Calculations on LuSeCl (F4̄3m) with vdW-DF-C09 yield a V/N of 24 A^3/atom.
Calculations on Sr₂SeTe (R3̄m) with GGA-PBEsol yield a V/N of 33 A^3/atom.
Calculations on Sn₂ZnO₃ (C2/m) with HSE yield a V/N of 17 A^3/atom.
With r²SCAN, we obtain for CoPt (Pmma) (remark: not the ground state) a V/N of 13 A^3/atom. Experimentally, CoPt (P4/mmm) has a volume of 13.34 Å³/atom (diffraction).
Calculations on 1T-TiSe2 (P-3m1) with rVV10 yield a V/N of 22 A^3/atom. As measured, it has a volume of 21.80 Å³/atom (diffraction).
With r²SCAN, we obtain for tantalum tetratelluride (P4/mcc) a V/N of 30 A^3/atom. As measured, TaTe4 (P4cc) has a volume of 28.89 Å³/atom (diffraction).
Calculations on Ba6MgZnO8 (R32) with GGA-PBEsol yield a V/N of 18 A^3/atom.
Calculations on AgAsSe (Pnma) with SOGGA yield a V/N of 24 A^3/atom.